DFT results

Cu2GaAlTe4 (I-4) by HSE06 hybrid DFT -> calculated direct band gap 1.70 eV; vs expt.: Cu2GaAlTe4 (alloy, I-42d): band gap = 1.65 eV (film, optical absorption)